Computed values

At the r²SCAN level, OsSi2AsP3 in Cmc2_1, no. 36 shows a magnetic moment of 0.0 μB per atom.

At the HSE level, rutile vanadium dioxide shows a magnetic moment of 0.3 μB per atom.

At the r²SCAN level, ZrTiCr4 in P6_3mc, no. 186 shows a density of 6.74 g/cm³, an energy above competing phases of 165 meV/atom, a cohesive energy of 3.89 eV/atom and a states at Fermi level of 0.54 per eV per atom.

According to r2SCAN+U, NaMo2F6 in Cmme, no. 67 has a magnetic moment of 0.0 μB per atom.

Experimentally, K2Se3 (Cmc21) has a volume of 30.89 Å³/atom (diffraction). According to HSE, K2Se3 in Pnma has a volume of 32 Å³ per atom.

According to a study of an altermagnet's splitting in HSE06 (with r2SCAN+U's k-mesh correction), brownmillerite-type Sr2MnGaO5 has a mean altermagnetic splitting in HSE06 of 0.015 eV.

According to PBE+U, manganese hexafluorosilicate in R-3, no. 148 has a largest atomic moment of 4.31 μB, a magnetisation of 0.00 T and a lead of parallel spins over the best other order of -1 meV per magnetic atom.

At the r²SCAN level, Hf9Fe2Ni6 in P-31m, no. 162 shows a largest atomic moment of 1.38 μB, a magnetisation of 0.00 T, a size of the spin polarisation at Fermi level of 0.0 % and a lead of parallel spins over the best other order of -24 meV per magnetic atom.

According to r²SCAN, Sc2CoBe2 in Immm has a formation energy of -0.2 eV per atom.

According to r2SCAN+D4, monosilane in P2_1/c, no. 14 has a calculated band gap of 6.7 eV.

At the r²SCAN level, K3TaSnAs4 in P2_1, no. 4 shows a density of 3.97 g/cm³, an energy above competing phases of 78 meV/atom and a cohesive energy of 3.31 eV/atom.

Experimentally, MgTiO3 (R-3) has a band gap of 3.7 eV (298 K). Experimentally, MgTiO3 (geikielite, R-3) has a density of 3.895 g/cm³. According to r2SCANh, LiNbO3-type MgTiO3 in R3c has a calculated least direct gap of 5.02 eV, a density of 3.95 g/cm³ and an energy above competing phases of 22 meV/atom.

Experimentally, Cs2Sn2O3 (Pnma) has a volume of 26.63 Å³/atom (diffraction). At the r2SCAN+rVV10 level, Cs2Sn2O3 in R-3m, no. 166 shows a volume of 25 Å³ per atom.

According to r²SCAN, MgPdF6 in R-3, no. 148 has a formation energy of -2.4 eV per atom.

Experimentally, SrFe0.5Co0.5O3 (alloy, Pm-3m) has a saturation moment per atom of 0.6 μB. According to r²SCAN, Sr2CoFeO6 in I4/mmm, no. 139 has a largest atomic moment of 2.75 μB, a magnetisation of 0.72 T and a size of the spin polarisation at Fermi level of 4 %.

At the HSE level, Cs7Sn4I3 in P-43m, no. 215 shows a calculated band gap of 1.5 eV.

At the HSE level, Lu2BiO in P4/nmm, no. 129 shows a magnetic moment of 0.0 μB per atom.

According to r2SCAN+rVV10, K3Pb2Cl8 in P-1, no. 2 has a calculated band gap of 0.3 eV.

According to GGA-PBE, OsGa in Pm-3m, no. 221 has a formation energy of 0.1 eV per atom.

At the r²SCAN level, K2Cd(N3)4 in P-4 shows a density of 1.96 g/cm³ and a cohesive energy of 3.88 eV/atom.

At the r²SCAN level, TiWCo2Si2 in P2_1/m, no. 11 (no spin) shows a volume of 12 Å³ per atom.

According to GGA-PBE, Fe3B2 in Pnma, no. 62 has a density of 7.10 g/cm³, an energy above competing phases of 106 meV/atom, a cohesive energy of 5.68 eV/atom and a states at Fermi level of 0.62 per eV per atom.

At the HSE level, KGd4O2N3 in R-3m, no. 166 shows a calculated band gap of 1.1 eV.

At the r2SCAN+rVV10 level, LiPbBr3 in Pnma, no. 62 shows a density of 5.72 g/cm³, an energy above competing phases of -3 meV/atom and a cohesive energy of 3.16 eV/atom.